Calculated properties

vdW-DF-cx run on Au2InSn2Sb in P-4m2 finished: DOS near EF (about ±0.2 eV) = 0.433 states/eV per atom
TM run on Ga2PdPtTi2 in P-6m2, No. 187 finished: DOS near EF (about ±0.2 eV) = 0.623 states/eV per atom
r²SCAN+SOC run on AlAgPdHf in F-43m, No. 216, under an applied pressure of 5 GPa finished: DOS near EF (about ±0.2 eV) = 0.367 states/eV per atom, mean magnitude of the group velocity on the Fermi surface = 5.394 10⁵ m/s
PBEsol+SOC run on CrHfC in P3m1, No. 156 finished: DOS near EF (about ±0.2 eV) = 0.938 states/eV per atom, largest single-site spin moment (m_max) = 1.000 μ_B, largest single-atom μ_orb (magnitude) = 0.009 μ_B
HSE run on CuCdBa2 in R3m, No. 160, at the lattice parameters of Ba2AgCu finished: DOS near EF (about ±0.2 eV) = 0.781 states/eV per atom, mean magnitude of the group velocity on the Fermi surface = 4.130 10⁵ m/s
GGA-PBEsol run on Ti2WNbRu4 in P4/mmm finished: DOS near EF (about ±0.2 eV) = 1.332 states/eV per atom
LDA (VWN) run on Cu6NbTi2 in P6/mmm, No. 191 finished: DOS near EF (about ±0.2 eV) = 0.552 states/eV per atom
r²SCAN run on CrB-type MoB, biaxial ε∥ = +2.4%, (100) plane finished: DOS near EF (about ±0.2 eV) = 0.447 states/eV per atom, mean magnitude of the group velocity on the Fermi surface = 6.000 10⁵ m/s, energy relative to the unstrained structure = 22.61 meV atom⁻¹, average in-plane stress (tensile positive) = 14.17 GPa
HSE run on MnInCu2Se4 in I-42m, No. 121 finished: DOS near EF (about ±0.2 eV) = 0.329 states/eV per atom, spin polarisation in the vicinity of the Fermi level = 98.93 %, largest single-site spin moment (m_max) = 4.434 μ_B
TM run on PdPtMg2 in P4/mmm, No. 123 finished: DOS near EF (about ±0.2 eV) = 0.218 states/eV per atom, mean magnitude of the group velocity on the Fermi surface = 11.01 10⁵ m/s
HISS run on SnRu2Mn in Fm-3m, No. 225 (remark: not the ground state) finished: DOS near EF (about ±0.2 eV) = 0.700 states/eV per atom, spin polarisation in the vicinity of the Fermi level = 68.90 %, largest single-site spin moment (m_max) = 4.240 μ_B [measured: ordered moment = 3.4 μB (for Mn, 15 K, neutron powder diffraction)]
optB86b-vdW run on Cu3Co in R-3m finished: DOS near EF (about ±0.2 eV) = 0.826 states/eV per atom, mean magnitude of the group velocity on the Fermi surface = 3.262 10⁵ m/s, spin polarisation in the vicinity of the Fermi level = -55.87 %, largest single-site spin moment (m_max) = 1.390 μ_B
r²SCAN+rVV10 run on Sc3SbSe2 in Immm, No. 71, under an applied pressure of 0.5 GPa finished: DOS near EF (about ±0.2 eV) = 0.512 states/eV per atom
WC run on Al, -3.6% uniaxial deformation along [111] finished: DOS near EF (about ±0.2 eV) = 0.371 states/eV per atom, mean magnitude of the group velocity on the Fermi surface = 14.87 10⁵ m/s, intraband plasma frequency ωp (isotropic average) = 12.45 eV, bare in-plane plasma frequency ωp,ab = 12.66 eV, unscreened plasma frequency along c = 12.02 eV, orientationally averaged ρλ figure of merit = 5.025 10⁻¹⁶ Ω m² [measured: unstrained Al (Fm-3m): plasma energy = 12.5 eV (298 K, intraband Drude strength, optical), plasma energy = 14.98 eV, product of resistivity and mean free path = 7.6 10⁻¹⁶ Ω m² (single crystal, by Fuchs' model, residual resistivity against thickness); unstrained Al (fcc, Fm-3m): plasma energy = 14.75 eV (optical)]
GGA-PBEsol run on CuPtBa2 in Amm2, No. 38 finished: DOS near EF (about ±0.2 eV) = 0.677 states/eV per atom, mean magnitude of the group velocity on the Fermi surface = 4.093 10⁵ m/s, G_VRH = 15.15 GPa, polycrystalline Young's modulus (Hill) = 39.35 GPa, intraband plasma frequency ωp (isotropic average) = 3.715 eV, orientationally averaged ρλ figure of merit = 17.79 10⁻¹⁶ Ω m²
PBEsol+SOC run on D03-ordered AlFe3 finished: DOS near EF (about ±0.2 eV) = 0.948 states/eV per atom, largest single-site spin moment (m_max) = 2.396 μ_B, largest single-atom μ_orb (magnitude) = 0.073 μ_B [measured: ordered moment = 1.46 μB (D03, for Fe, Fe1 site)]
BEEF-vdW run on Sn3NiCo2 in C2/m, No. 12, at the lattice parameters of Co2NiAl3 finished: DOS near EF (about ±0.2 eV) = 0.551 states/eV per atom
SCAN run on L10 IrTa finished: DOS near EF (about ±0.2 eV) = 0.675 states/eV per atom, mean magnitude of the group velocity on the Fermi surface = 6.802 10⁵ m/s
GGA-PBEsol run on InSc4C2S in P-6m2, No. 187 finished: DOS near EF (about ±0.2 eV) = 0.352 states/eV per atom, G_VRH = 69.62 GPa, polycrystalline Young's modulus (Hill) = 170.8 GPa, second-order elastic constant C11 = 218.1 GPa, second-order elastic constant C12 = 62.48 GPa, second-order elastic constant C13 = 42.55 GPa
WC run on Rh3Ir in Pmmm, No. 47 finished: DOS near EF (about ±0.2 eV) = 1.221 states/eV per atom, mean magnitude of the group velocity on the Fermi surface = 4.358 10⁵ m/s
rVV10 run on GeNb3C3Sn in Pmm2, +1% biaxial strain in the (001) plane finished: DOS near EF (about ±0.2 eV) = 0.503 states/eV per atom, energy relative to the unstrained structure = 1.253 meV atom⁻¹, average in-plane stress (tensile positive) = 1.172 GPa
LAK run on SnAgF6 in P-1, No. 2, (001)-plane biaxial strain: +3%, cell clamped out of plane finished: DOS near EF (about ±0.2 eV) = 0.593 states/eV per atom
LDA run on Sn2HfTe6 in P-3m1, No. 164, (0001)-plane biaxial strain: +2%, cell clamped out of plane finished: DOS near EF (about ±0.2 eV) = 0.386 states/eV per atom
GGA-PBEsol run on Ti2Si in Immm, on the lattice of Ti2Ga finished: DOS near EF (about ±0.2 eV) = 0.782 states/eV per atom, mean magnitude of the group velocity on the Fermi surface = 3.178 10⁵ m/s, intraband plasma frequency ωp (isotropic average) = 4.116 eV, orientationally averaged ρλ figure of merit = 11.49 10⁻¹⁶ Ω m²